DFT results

Compound  Space group  Case  Theory  Remark  Net moment [μB per atom]  observed
Mo1 Nb1 S8 Ta1 Zr1  Pm  (2,2) superlattice  rev-vdW-DF2  -  0.0  -
B3 C2 Er2  Cmmm  -  r²SCAN  -  0.9  -
Co1 Ru1  Pmma  -  LDA  -  0.2  -
LaCmBr₃Cl₃  P6̄  (1,1) superlattice  PBE0-1/3  -  0.9  -
MgMnW2O8  P2  1 + 1 superlattice  r²SCAN+rVV10  not the ground state  0.4  -
Ir1 O3 Sr1  Cmcm  -  PBEsol  -  0.0  -
Nd1 Rb1 S2  R3̄m  -  PBEsol+SOC  -  0.7  -
Co1 Ni1  P4/mmm  (3,3) superlattice  LDA (VWN)  -  1.1  Co0.5Ni0.5 (alloy, fcc, Fm-3m): saturation moment per atom = 1.173 μB (298 K)
Gd1 Rb1 S1 Se1  P2/m  -  LC-ωPBE  -  1.8  -
Al2 Mn1 Ni1  P4/mmm  -  PBEsol  -  0.5  Ni0.5Mn0.5Al (alloy, Pm-3m): saturation moment per atom = 0.385 μB (4 K, vibrating sample magnetometry)
Co2 Hf1 Mn2 Zn1  P4̄m2  (2,2) superlattice  PBEsol+SOC  -  0.7  -
Fe4 Ta1 Zn1  F4̄3m  -  r²SCAN  -  1.2  -
Fe1 Mg1 Pd2  Pmmm  -  TPSS  not the ground state  0.9  -
Mg1 Mn1 Se2  P4/mmm  (1,1) superlattice  AM05  not the ground state  1.2  -
Cr1 Mn1 Ti4  Cmme  (2,2) superlattice  PBEsol  -  0.1  -
Co1 Fe1 Ru4 Sc6  P4/mmm  (2,2) superlattice  HISS  -  0.2  -